Calculated properties

- Al5P2As3 (I-4m2, No. 119), ε = +2% along [100], all other strain components zero: PBEsol lowest zone-center optical phonon frequency (negative if imaginary) 75.07 cm-1, one-third of the trace of the high-frequency dielectric tensor 9.129, direction-averaged n(0) 3.021
- BAlN2 (P-6m2, No. 187): SevenNet-l3i5+D3(BJ) (machine-learned potential) ΔE_f -0.5 eV atom⁻¹
- LiInSeTe (I2_12_12_1, No. 24): LDA hole effective mass m_h* harmonically averaged over directions 0.358 mₑ
- NiMnSb (I-4m2, No. 119): PBE (remark: not the ground state) ΔE_f -0.2 eV atom⁻¹
- IrCoNi2Si4 (Pm), -1.5% biaxial strain in the (001) plane: GFN1-xTB (tight binding) (remark: doubtful: it relaxed to a cell whose proportions differ from the given one's by over 8%) strain-induced change in total energy 3.702 meV per atom, average in-plane stress (tensile positive) -2.925 GPa
- Cd3Zn5S5Se3 (Cm, No. 8): Stillinger-Weber (force field) volume 23 A^3/atom
- MgSiAs2 (Pna21): HSE06@PBE calculated lowest direct band-gap energy E_dir 2.212 eV; vs measured: MgSiAs2 (I-42d): band gap 1.83 eV
- Ti2Ga (P63/mmc), at 2.5 GPa: LDA (remark: without LO-TO splitting) maximum zone-center phonon frequency (no LO-TO splitting) 315 cm-1
- ZrSn3C4 (P-43m, No. 215), ε = +1.5% along [001], all other strain components zero: LDA (remark: doubtful) hole effective mass m_h* harmonically averaged over directions 0.709 mₑ
- BaSrZr2O6 (Cmmm, No. 65): PBEsol calculated band gap E_g 3.1 eV
- ZrSnS2Se2, 2D sheet, isotropic in-plane strain of +0.5%: PBE EA 6.2 eV
- LaMn5Co2O12 (C2/m, No. 12): r2SCAN largest local spin magnetic moment μ_spin 3.880 μB